| crystal | symmetry | case | theory | result | experiment |
|---|---|---|---|---|---|
| Ni3Y2Si5 | Ibam | - | GGA-PBE | lattice constant a 9.587 Å; lattice constant b 11.14 Å; lattice constant c 5.643 Å | a = 9.565, b = 11.128, c = 5.645 Å (X-ray diffraction, on the paper's own axes) |
| MoReTe4 | - | sheet | LDA | density of states within about 0.2 eV of the Fermi level 0.366 states/eV per atom | - |
| ZnMg2O3 | P-3m1 | -1.6% [0001] uniaxial strain | r²SCAN | electron effective mass 0.34 electron masses | - |
| HfBi2BaO6 | R32 | - | GGA-PBEsol | electron effective mass 0.56 electron masses | - |
| CrNbO4 | Cmmm | - | revPBE | magnetic moment 0.5 μB per atom | - |
| TaVSi2 | Pmm2 | - | AM05 | density of states within about 0.2 eV of the Fermi level 0.503 states/eV per atom; mean Fermi velocity 4.357 10⁵ m/s | - |
| Fe3Li2B | P4_332 | - | GGA-PBE | lattice constant a 6.410 Å | - |
| GaInO3 | R3c | - | GGA-PBE | computed band gap 1.5 eV | GaInO3 (β-Ga2O3 type, C2/m): band gap 3.3 eV (approximate) |
| Fe2PdPt | Pmmm | - | LDA | magnetic moment 1.6 μB per atom | - |
| NbP | I4_1md | biaxial ε_∥ = +1%, (001) plane | GGA-PBE | volume 16 Å³ per atom | - |
| ordered Ga0.5Al0.5P | R3m | - | PBE+D3(BJ) | electron effective mass 0.32 electron masses | - |
| ordered In0.5Ga0.5S | P6_3mc | - | PBE+D3(BJ) | volume 24 Å³ per atom | - |
| BiK3SbCl9 | P3m1 | - | GGA-PBE | volume 34 Å³ per atom | - |
| Ni3Pt3Fe2 | P4mm | biaxial ε_∥ = +1%, (001) plane | PET-OMat-S (machine-learned potential) | energy relative to the unstrained cell 1.895 meV/atom; mean in-plane stress, positive in tension 2.224 GPa | - |
| Al2GaBAs4 | P-42m | +2.4% biaxial strain in the (001) plane | LDA | computed band gap 0.3 eV | - |
| SrKCO3F | P-6m2 | biaxial ε_∥ = -1%, (0001) plane | GGA-PBEsol | energy relative to the unstrained cell 1.292 meV/atom; mean in-plane stress, positive in tension -1.350 GPa | - |
| Ni5PtCoFe | P4/mmm | +1.2% [110] uniaxial strain | EAM (force field) | volume 11 Å³ per atom | - |
| Ga3PAs2 | Imm2 | uniaxial strain ∥ [001]: -2.25%, transverse dimensions constant | HSE06@PBE | computed band gap 1.5 eV | - |
| ordered NiP0.5As0.5 | C2/m | P = 4 GPa | GGA-PBEsol | longest distance from Ni to its first shell of neighbours 2.571 Å; change in volume -2.246 % | - |
| In2GeSiO7 | Cm | +2% [010] uniaxial strain | GGA-PBEsol | lattice constant a 6.555 Å; lattice constant b 8.946 Å; lattice constant c 4.817 Å; density 5.322 g/cm³; mean distance to the nearest neighbour 1.767 Å; shortest distance from Si to its first shell of neighbours 1.611 Å | - |
| TiTaO4 | I-4m2 | +3% uniaxial strain along [100] | LDA | magnetic moment 0.1 μB per atom | - |
| In2Zn2S5 | - | two-dimensional crystal, under an in-plane biaxial strain of +1% | GGA-PBE | mean distance to the nearest neighbour 2.420 Å; height between the outermost atoms 12.60 Å; shortest distance from In to its first shell of neighbours 2.488 Å; longest distance from In to its first shell of neighbours 2.741 Å | - |
| LiInO2 | P-6m2 | - | MACE-MPA-0 (machine-learned potential) | shear modulus (Hill average) 39.93 GPa; Young's modulus (Hill average) 107.7 GPa; Poisson's ratio (Hill average) 0.348; longitudinal speed of sound in a polycrystal 5.871 km/s; transverse speed of sound in a polycrystal 2.835 km/s; elastic Debye temperature 405.1 K | - |
| Au4GaSn | R3 | - | GGA-PBEsol | volume 19 Å³ per atom | - |